Calculated properties

Stillinger-Weber (force field) run on Cd2HgSeTe2 (P3m1) finished: bulk modulus B_0 = 46 GPa
SevenNet-l3i5+D3(BJ) (machine-learned potential) run on BaSrTi2O6 (BST50) (Fm-3m) finished: total energy minus that of the P4/mmm configuration in which 33% of pairs are unlike = 7.123 meV atom⁻¹
r2SCAN+rVV10 run on O4SiSn (P2_12_12) (remark: doubtful: it includes the strain energy of another functional's geometry) finished: formation energy = -2.32 eV/atom
WC run on O4Sc2Zn (Fd-3m) finished: calculated bandgap = 3.02 eV
PW91 run on InSc3O6 (Cm), +3.6% biaxial strain in the (010) plane, other dimensions held finished: calculated direct band gap = 3.173 eV
GGA-PBE run on NiPd (P-3m1), -2% isotropic strain within the (0001) plane finished: density of states within about 0.2 eV of the Fermi energy = 1.865 states/eV per atom, average band velocity magnitude at E_F = 2.276 10⁵ m/s, spin polarization P close to the Fermi level = -71.91 %, max. atomic spin moment m_s = 0.809 μ_B
GGA-PBE run on Ga2Pb (Fd-3m), same cell size and shape as Au2Pb finished: average nearest-neighbor distance ⟨d_NN⟩ = 3.040 Å, average of the 6 shortest interatomic distances from the Ga site = 2.874 Å
r²SCAN run on AlCuIr (C2/m), P = 4 GPa finished: calculated bandgap = 0.00 eV
DFT-LDA run on 24R-silicon carbide, shear strain of +1.2% between the [0001] and [1-100] directions finished: effective mass of electrons = 0.45 m0 [experiment: unstrained SiC (α, P63mc): electron mass = 0.6 m_e (averaged effective mass)]
GGA-PBEsol run on Al8Fe4Th (I4/mmm) finished: lowest zone-center optical phonon frequency (negative if imaginary) = 107.0 1/cm
GGA-PBEsol run on FeMoNi2P2 (Amm2), -1% isotropic strain within the (001) plane finished: lattice parameter a = 7.166 Å, lattice parameter b = 9.811 Å, c = 5.773 Å, calculated density = 8.129 g/cm³, average nearest-neighbor distance ⟨d_NN⟩ = 2.238 Å, minimum distance from Fe to its nearest neighbors = 2.284 Å
r²SCAN run on Si2Sn3 (Cm), under biaxial strain of -3% in the (001) plane, other dimensions fixed finished: total energy per atom referenced to zero strain = 24.57 meV atom⁻¹, average in-plane stress (σ_xx + σ_yy)/2 (tensile > 0) = -4.887 GPa
DFT-LDA run on Janus SSeSn (P3m1), +0.75% isotropic strain within the (0001) plane finished: calculated bandgap = 0.50 eV [experiment: SSeSn (alloy, P-3m1): band gap = 1.59 eV (nanostructure, diffuse reflectance)]
DFT-LDA run on AgCu2Sn (Fm-3m) (remark: doubtful: it includes the strain energy of another functional's geometry) finished: formation energy = 0.09 eV/atom
GGA-PBE run on wurtzite zinc selenide, -2% isotropic strain within the (0001) plane finished: lattice parameter a = 3.969 Å, c = 6.728 Å, calculated density = 5.223 g/cm³, average nearest-neighbor distance ⟨d_NN⟩ = 2.456 Å, minimum distance from Zn to its nearest neighbors = 2.456 Å, maximum distance from Zn to its first-shell neighbors = 2.481 Å [experiment: unstrained ZnSe (hexagonal, P63mc): a = 3.996, c = 6.54 Å; unstrained ZnSe (wurtzite, P63mc): density = 5.266 g/cm³]
PET-OMAD-S (machine-learned potential) run on O8Ti3Zr (P2/m), -1.5% isotropic strain within the (100) plane finished: total energy per atom referenced to zero strain = 4.677 meV atom⁻¹, average in-plane stress (σ_xx + σ_yy)/2 (tensile > 0) = -4.636 GPa
PET-OMAD-S (machine-learned potential) run on CSiSn2 (R3m) finished: V/N = 20.8 Å3/atom
GW (G0W0 from PBE) run on PbTiO3 (lead titanate) (Pm-3m), same cell size and shape as PbSnO3 finished: calculated bandgap = 2.68 eV
BLYP run on PPbSe3, freestanding sheet finished: calculated bandgap = 1.26 eV
GLLB-SC run on K2AuAs (Cmcm), -1% biaxial strain in the (001) plane finished: effective mass of electrons = 0.38 m0
PET-MAD-S 1.6 (machine-learned potential) run on Nb5MoC3P3 (P3m1) finished: lowest zone-center optical phonon frequency (negative if imaginary) = 70.02 1/cm
GGA-PBE run on BiO6Sr2Ta (P4/mmm) (remark: doubtful) finished: density of states within about 0.2 eV of the Fermi energy = 0.099 states/eV per atom
GGA-PBE run on FH2Sc (P4/mmm) finished: C13 = 8.24 GPa, C33 = 257.9 GPa, C44 = 13.81 GPa
WC run on MoNbSi6W (Fmm2) finished: density of states within about 0.2 eV of the Fermi energy = 0.290 states/eV per atom
r²SCAN run on NbWTe3S, sheet finished: workfunction = 5.13 eV
PET-OMat-S (machine-learned potential) run on Ge3Ni2Pt2Si (Pm) finished: lowest zone-center optical phonon frequency (negative if imaginary) = 62.33 1/cm
r²SCAN run on Al2LuO6Y (Imm2), same cell size and shape as LaYAl2O6 finished: lowest zone-center optical phonon frequency (negative if imaginary) = 54.09 1/cm, ε_∞ (isotropic average) = 3.915, n_avg (long-wavelength limit, mean over directions) = 1.979
PET-OMat-S (machine-learned potential) run on AlBi2FeO6 (R3) (remark: not the ground state) finished: C44 = 48.06 GPa, Hill-averaged Poisson ratio = 0.292, v_L (polycrystal) = 4.831 km/s, polycrystalline transverse sound velocity = 2.620 km/s, θ_D^el = 378.7 K
r²SCAN run on Co3Cu3Sn2 (R-3m) finished: density of states within about 0.2 eV of the Fermi energy = 0.490 states/eV per atom, spin polarization P close to the Fermi level = -41.55 %, max. atomic spin moment m_s = 1.822 μ_B
r2SCANh run on alpha-cristobalite silica, shear strain of +2.25% between the [110] and [001] directions finished: calculated bandgap = 7.13 eV [experiment: unstrained SiO2 (amorphous, fused silica): band gap = 8.9 eV]
PET-OMAD-S (machine-learned potential) run on HfN5Nb4 (I4/mmm), P = 3 GPa finished: V/N = 10.6 Å3/atom
GGA-PBE run on Mg2GeO4 (magnesium orthogermanate) (P-3m1), under biaxial strain of +1% in the (0001) plane, other dimensions fixed finished: average nearest-neighbor distance ⟨d_NN⟩ = 1.879 Å, minimum distance from Mg to its nearest neighbors = 2.059 Å, maximum distance from Mg to its first-shell neighbors = 2.258 Å